Simulation summary

Calculations on C49 HfSi$_{2}$ (Cmcm) with r²SCAN with spin–orbit coupling (remark: not checked against measurements) yield an electron-phonon mass enhancement parameter λ of 0.260, a λ$_{tr}$ along the a axis of 0.260, a b-axis transport EPC constant of 0.260, a c-axis transport electron–phonon coupling constant of 0.253 and an ω$_{log}$ of 23.8 meV.
Calculations on body-centered cubic Nb with RPBE (remark: not checked against measurements; the phonons aren't converged) yield an electron-phonon mass enhancement parameter λ of 1.35, a transport lambda from the Eliashberg transport spectral function, 2∫α²_trF(ω)/ω dω of 1.24 and an ω$_{log}$ of 12.3 meV. Measurements on it find an electron–phonon coupling constant of 1.22 (inversion of superconducting tunnelling spectra).
With DFT (PBEsol), we obtain for LiPt$_{7}$ (Fm-3m) (remark: not checked against measurements) an electron-phonon mass enhancement parameter λ of 0.406, a transport lambda from the Eliashberg transport spectral function, 2∫α²_trF(ω)/ω dω of 0.409 and an ω$_{log}$ of 12.8 meV.
With r2SCAN meta-GGA, we obtain for Heusler MgNi$_{2}$Sn (remark: not checked against measurements) an electron-phonon mass enhancement parameter λ of 0.336, a transport lambda from the Eliashberg transport spectral function, 2∫α²_trF(ω)/ω dω of 0.381 and an ω$_{log}$ of 12.9 meV.
Calculations on LaPd (Cmcm) with r²SCAN with spin–orbit coupling (remark: not checked against measurements) yield an electron-phonon mass enhancement parameter λ of 0.455, a λ$_{tr}$ along the a axis of 0.460, a b-axis transport EPC constant of 0.449, a c-axis transport electron–phonon coupling constant of 0.444 and an ω$_{log}$ of 8.04 meV.
Calculations on α′-Ag$_{3}$In (Pm-3m) with r²SCAN with spin–orbit coupling (remark: not checked against measurements) yield an electron-phonon mass enhancement parameter λ of 0.363, a transport lambda from the Eliashberg transport spectral function, 2∫α²_trF(ω)/ω dω of 0.368 and an ω$_{log}$ of 8.46 meV.
Calculations on Ru$_{2}$Si (Pnma) with r²SCAN with spin–orbit coupling (remark: not checked against measurements) yield an electron-phonon mass enhancement parameter λ of 0.444, a λ$_{tr}$ along the a axis of 0.437, a b-axis transport EPC constant of 0.452, a c-axis transport electron–phonon coupling constant of 0.450 and an ω$_{log}$ of 19.3 meV.
With RPBE, we obtain for Hf$_{2}$PbC MAX phase (remark: not checked against measurements) an electron-phonon mass enhancement parameter λ of 0.389, a λ$_{tr}$ along the a axis of 0.412, a c-axis transport electron–phonon coupling constant of 0.403 and an ω$_{log}$ of 14.8 meV.
Calculations on cubic ZrP with r²SCAN with spin–orbit coupling (remark: not checked against measurements) yield an electron-phonon mass enhancement parameter λ of 0.783, a transport lambda from the Eliashberg transport spectral function, 2∫α²_trF(ω)/ω dω of 1.18 and an ω$_{log}$ of 16.1 meV.
Calculations on δ′-Al$_{3}$Li (Pm-3m) with DFT (PBEsol) (remark: not checked against measurements) yield an electron-phonon mass enhancement parameter λ of 0.373, a transport lambda from the Eliashberg transport spectral function, 2∫α²_trF(ω)/ω dω of 0.336 and an ω$_{log}$ of 26.3 meV.
With DFT (PBEsol), we obtain for Au$_{2}$ScAl (Fm-3m) (remark: not checked against measurements; the phonons aren't converged; the lattice has imaginary phonons at 295 K in one or more functionals) an electron-phonon mass enhancement parameter λ of 1.34, a transport lambda from the Eliashberg transport spectral function, 2∫α²_trF(ω)/ω dω of 1.40 and an ω$_{log}$ of 4.44 meV. In experiments on Au2ScAl (Fm-3m), the electron–phonon coupling constant is 0.77 (by McMillan's formula, inverted McMillan formula from Tc and the Debye temperature).
With r²SCAN with spin–orbit coupling, we obtain for Pt$_{7}$Cu (Fm-3m) (remark: not checked against measurements) an electron-phonon mass enhancement parameter λ of 0.459, a transport lambda from the Eliashberg transport spectral function, 2∫α²_trF(ω)/ω dω of 0.465 and an ω$_{log}$ of 11.6 meV.
With r2SCAN meta-GGA, we obtain for L10 TiGa (P4/mmm) (remark: not checked against measurements) an electron-phonon mass enhancement parameter λ of 0.339, a λ$_{tr}$ along the a axis of 0.322, a c-axis transport electron–phonon coupling constant of 0.551 and an ω$_{log}$ of 20.7 meV.
With RPBE, we obtain for AuCu3-type YSn$_{3}$ (Pm-3m) (remark: not checked against measurements; the phonons aren't converged) an electron-phonon mass enhancement parameter λ of 1.11, a transport lambda from the Eliashberg transport spectral function, 2∫α²_trF(ω)/ω dω of 1.14 and an ω$_{log}$ of 7.18 meV.
With DFT (PBEsol), we obtain for ScOs$_{2}$ (P6$_{3}$/mmc) (remark: not checked against measurements) an electron-phonon mass enhancement parameter λ of 0.844, a λ$_{tr}$ along the a axis of 0.821, a c-axis transport electron–phonon coupling constant of 0.833 and an ω$_{log}$ of 13.9 meV. Measurements on it find an electron–phonon coupling constant of 0.64 (hexagonal Laves C14, MgZn2-type, by McMillan's formula, heat capacity with McMillan inversion).
With RPBE, we obtain for D022 VNi3 (I4/mmm) (remark: not checked against measurements) an electron-phonon mass enhancement parameter λ of 0.193, a λ$_{tr}$ along the a axis of 0.210, a c-axis transport electron–phonon coupling constant of 0.193 and an ω$_{log}$ of 23.1 meV.
Calculations on LiPdIn2 (Fm-3m) with DFT (PBEsol) (remark: not checked against measurements) yield an electron-phonon mass enhancement parameter λ of 0.427, a transport lambda from the Eliashberg transport spectral function, 2∫α²_trF(ω)/ω dω of 0.432 and an ω$_{log}$ of 9.59 meV.
With r2SCAN meta-GGA, we obtain for Zr4Al3 (P6/mmm) (remark: not checked against measurements) an electron-phonon mass enhancement parameter λ of 0.300, a λ$_{tr}$ along the a axis of 0.296, a c-axis transport electron–phonon coupling constant of 0.336 and an ω$_{log}$ of 19.9 meV.
Calculations on theta-CuGa$_{2}$ with r2SCAN meta-GGA (remark: not checked against measurements) yield an electron-phonon mass enhancement parameter λ of 0.376, a λ$_{tr}$ along the a axis of 0.410, a c-axis transport electron–phonon coupling constant of 0.349 and an ω$_{log}$ of 13.9 meV.
Calculations on Sc2RuIn (P4/mmm) with r2SCAN meta-GGA (remark: not checked against measurements) yield an electron-phonon mass enhancement parameter λ of 0.207, a λ$_{tr}$ along the a axis of 0.231, a c-axis transport electron–phonon coupling constant of 0.221 and an ω$_{log}$ of 15.9 meV.
With RPBE, we obtain for tetragonal YC$_{2}$ (I4/mmm) (remark: not checked against measurements) an electron-phonon mass enhancement parameter λ of 0.616, a λ$_{tr}$ along the a axis of 0.801, a c-axis transport electron–phonon coupling constant of 0.670 and an ω$_{log}$ of 21.9 meV.
With RPBE, we obtain for Ag2ScAl (Fm-3m) (remark: not checked against measurements) an electron-phonon mass enhancement parameter λ of 0.347, a transport lambda from the Eliashberg transport spectral function, 2∫α²_trF(ω)/ω dω of 0.374 and an ω$_{log}$ of 10.9 meV.
With r2SCAN meta-GGA, we obtain for rocksalt ZrN (Fm-3m) (remark: not checked against measurements; the phonons aren't converged) an electron-phonon mass enhancement parameter λ of 0.843, a transport lambda from the Eliashberg transport spectral function, 2∫α²_trF(ω)/ω dω of 1.14 and an ω$_{log}$ of 29.2 meV. Experimentally, ZrN (Fm-3m) has an electron–phonon coupling constant of 0.67.
With DFT (PBEsol), we obtain for MgAl2 (I41/amd) (remark: not checked against measurements) an electron-phonon mass enhancement parameter λ of 0.461, a λ$_{tr}$ along the a axis of 0.404, a c-axis transport electron–phonon coupling constant of 0.411 and an ω$_{log}$ of 21.5 meV.